Calculated properties

* TbBeP(10-13) surface [No. 194]: r²SCAN workfunction 3.51 eV
* CrICl [Cm]: r²SCAN+U+rVV10 largest site-resolved magnetic moment 3.50 μB, saturation magnetization 0.00 T, energy gain of the FM state over the most stable alternative spin configuration -6 meV per magnetic atom
* Th3PaAl8 [No. 191]: r²SCAN mean atomic volume 23.1 Å3/atom
* (VO)2(SO4)2·H2O [P-1]: r²SCAN+U+rVV10 incompressibility 46 GPa
* CaSnSe2 [No. 141]: r²SCAN+rVV10 mean atomic volume 26.5 Å3/atom
* KCdP [P63/mmc]: r²SCAN net magnetic moment μ 0.00 μ_B/atom
* TiAl12 [I4/m], (321) surface: RPBE DFT (RPBE) adsorption energy for N* -1.10 eV
* HfGe2 [No. 180]: GGA-PBEsol mean atomic volume 17.2 Å3/atom [experimental value: HfGe2 (Cmcm): volume = 18.03 Å³/atom (diffraction)]